Formula & Space group & System & Method & Remark & Result & measured \\
\hline
ordered AlSb$_{0.5}$As$_{0.5}$ & No. 115 & 2/2 SL & DFT-LDA & - & ΔH$_{f}$ -0.3 eV atom⁻¹ & - \\
Pt$_{3}$Sb & No. 139 & - & DFT (PBE) & - & lattice constant a 3.987 angstrom; c-axis lattice parameter 17.32 angstrom; calculated density 17.06 g/cc; average nearest-neighbor distance ⟨d$_{NN}$⟩ 2.806 angstrom; mean Sb–neighbor distance (12 nearest neighbors) 2.912 angstrom & a = 3.94, c = 16.96 Å (D023) \\
WCs$_{2}$Br$_{3}$Cl$_{3}$ & No. 160 & 1/1 SL & MACE-MPA-0 (machine-learned potential) & - & Debye temperature from elastic constants 96.81 K & - \\
NiPt$_{2}$Co & No. 47 & - & PET-OMat-S (machine-learned potential) & - & ΔH$_{f}$ -0.1 eV atom⁻¹ & - \\
PtCd2Zn & Pmm2 & - & r2SCAN meta-GGA & - & ΔH$_{f}$ -0.2 eV atom⁻¹ & - \\
ordered Ga$_{0.5}$Al$_{0.5}$P & No. 160 & - & GFN1-xTB (tight binding) & - & atomic volume 22 Å³ per atom & - \\
HgPbTe$_{2}$ & - & freestanding sheet, parallel bilayer, Te-on-Hg stacking & rev-vdW-DF2 & doubtful & electron affinity 5.0 eV & - \\
MnCo$_{2}$Fe & No. 123 & - & MEAM (force field) & - & bulk modulus B 197 GPa & - \\
PdZrSi$_{2}$ & No. 31 & - & DFT (PBE) & - & mean density of states in a window of roughly ±0.4 eV centred on E$_{F}$ 0.320 states/eV per atom & - \\
La4Sb2F4BrCl & Pmm2 & 1 + 1 superlattice & DFT (PBE) & - & calculated energy gap 0.2 eV & - \\
scandium niobate & No. 65 & - & SevenNet-0 (machine-learned potential) & - & G$_{H}$ 75.65 GPa; E$_{VRH}$ 198.7 GPa; highest Γ-point phonon frequency of the simulation cell 743.2 cm^-1 & - \\
SnZnTe2 & - & sheet, two layers, turned 180°, Te over Te & PBEsol+D3 & doubtful & electron affinity 5.3 eV & - \\
Ni$_{3}$Nb & No. 59 & - & PET-OMat-S (machine-learned potential) & - & ΔH$_{f}$ -0.3 eV atom⁻¹ & formation enthalpy = -127.2 kJ/mol (powder, calorimetry) \\
ordered Mg$_{0.5}$Cd$_{0.5}$Te & No. 115 & - & DFT (PBEsol) & - & effective mass of electrons 0.12 m₀ & - \\
MoTeSe & No. 160 & - & LDA (VWN) & - & m$_{h}$* (harmonic average over directions) 1.055 m₀ & - \\
TiSnO4 & Cmmm & 1 + 1 superlattice & DFT (PBE) & - & G$_{H}$ 97.85 GPa; E$_{VRH}$ 251.1 GPa; ν (Hill average) 0.283; longitudinal wave speed c$_{L}$ in a polycrystal 7.666 km s⁻¹; S-wave velocity of the polycrystalline material 4.217 km s⁻¹; Debye temperature from elastic constants 618.2 K & - \\